Calculated properties

r²SCAN+rVV10 run on FrLi2P [Pmmn] finished: band gap pressure coefficient = 133 meV/GPa, calculated bandgap volume deformation potential α_V = -2.98 eV, calculated direct-gap volume deformation potential a_V = -2.98 eV, bulk modulus (K) = 22.4 GPa
r²SCAN+rVV10 run on TeO2 [Pmc21] finished: band gap pressure coefficient = -69.2 meV/GPa, calculated bandgap volume deformation potential α_V = 2.34 eV, calculated direct-gap volume deformation potential a_V = 1.92 eV, bulk modulus (K) = 33.8 GPa; vs measured: TeO2 (paratellurite, P41212): bulk modulus 43.7 GPa (298 K, adiabatic)
DFT-r2SCAN run on Ba3NiON2 [P4/mmm] finished: band gap pressure coefficient = -21.2 meV/GPa, calculated bandgap volume deformation potential α_V = 1.42 eV, calculated direct-gap volume deformation potential a_V = 1.34 eV, logarithmic derivative of the magnetic moment with respect to volume = 0.27, bulk modulus (K) = 67.1 GPa
r²SCAN+rVV10 run on GaScSr2Te5 [Cmc21] finished: band gap pressure coefficient = -10.8 meV/GPa, calculated bandgap volume deformation potential α_V = 0.39 eV, calculated direct-gap volume deformation potential a_V = 0.39 eV, bulk modulus (K) = 36.2 GPa
r²SCAN+U run on Ba2GaO6W [R-3m] finished: band gap pressure coefficient = 3.6 meV/GPa, calculated bandgap volume deformation potential α_V = -0.49 eV, calculated direct-gap volume deformation potential a_V = -1.09 eV, logarithmic derivative of the magnetic moment with respect to volume = 0.14, bulk modulus (K) = 136 GPa
r²SCAN+U run on Ba3NiO9RuSb [P-3m1] finished: band gap pressure coefficient = -7.4 meV/GPa, calculated bandgap volume deformation potential α_V = 0.89 eV, calculated direct-gap volume deformation potential a_V = 1.21 eV, logarithmic derivative of the magnetic moment with respect to volume = 0.09, bulk modulus (K) = 120 GPa
r²SCAN+rVV10 run on Ba2Cu2S3 [C2/m] finished: band gap pressure coefficient = -60.9 meV/GPa, calculated bandgap volume deformation potential α_V = 2.97 eV, calculated direct-gap volume deformation potential a_V = -0.22 eV, bulk modulus (K) = 48.8 GPa
DFT-r2SCAN run on CaF6SrZn [P-31c] finished: band gap pressure coefficient = 27.6 meV/GPa, calculated bandgap volume deformation potential α_V = -1.72 eV, calculated direct-gap volume deformation potential a_V = -1.72 eV, bulk modulus (K) = 62.6 GPa
r²SCAN+rVV10 run on ammonium tetrafluoroaluminate (NH4AlF4) [P42/mbc] finished: band gap pressure coefficient = 102 meV/GPa, calculated bandgap volume deformation potential α_V = -6.37 eV, calculated direct-gap volume deformation potential a_V = -6.37 eV, bulk modulus (K) = 62.4 GPa
r²SCAN+U+rVV10 run on cesium trichlorovanadate(II) (CsVCl3) [P63/mmc] finished: band gap pressure coefficient = -17.5 meV/GPa, calculated bandgap volume deformation potential α_V = 0.37 eV, calculated direct-gap volume deformation potential a_V = 0.37 eV, logarithmic derivative of the magnetic moment with respect to volume = 0.09, bulk modulus (K) = 21.4 GPa
r²SCAN+rVV10 run on FPtTe2 [C2/m] finished: band gap pressure coefficient = -138 meV/GPa, calculated bandgap volume deformation potential α_V = 4.25 eV, calculated direct-gap volume deformation potential a_V = 5.88 eV, bulk modulus (K) = 30.9 GPa
r²SCAN+U run on GeNiO4Zn [P4122] finished: band gap pressure coefficient = 27.2 meV/GPa, calculated bandgap volume deformation potential α_V = -5.26 eV, calculated direct-gap volume deformation potential a_V = -5.33 eV, logarithmic derivative of the magnetic moment with respect to volume = 0.01, bulk modulus (K) = 194 GPa
DFT-r2SCAN run on AgMgGe2O6 [C2/c] finished: band gap pressure coefficient = -12.5 meV/GPa, calculated bandgap volume deformation potential α_V = 1.10 eV, calculated direct-gap volume deformation potential a_V = 1.53 eV, logarithmic derivative of the magnetic moment with respect to volume = 0.16, bulk modulus (K) = 88.0 GPa
DFT-r2SCAN run on NiAs-type baria [P63/mmc] finished: band gap pressure coefficient = 10.4 meV/GPa, calculated bandgap volume deformation potential α_V = -0.77 eV, calculated direct-gap volume deformation potential a_V = 0.18 eV, bulk modulus (K) = 74.4 GPa; vs measured: BaO (Fm-3m): bulk modulus 75.4 GPa
r²SCAN+rVV10 run on C10H8Cl2CuN2 [P-1] finished: band gap pressure coefficient = -17.0 meV/GPa, calculated bandgap volume deformation potential α_V = 0.25 eV, calculated direct-gap volume deformation potential a_V = 0.44 eV, logarithmic derivative of the magnetic moment with respect to volume = 0.02, bulk modulus (K) = 14.5 GPa
DFT-r2SCAN run on scheelite-type sodium technetate(VII) finished: band gap pressure coefficient = -70.7 meV/GPa, calculated bandgap volume deformation potential α_V = 2.27 eV, calculated direct-gap volume deformation potential a_V = 2.27 eV, bulk modulus (K) = 32.1 GPa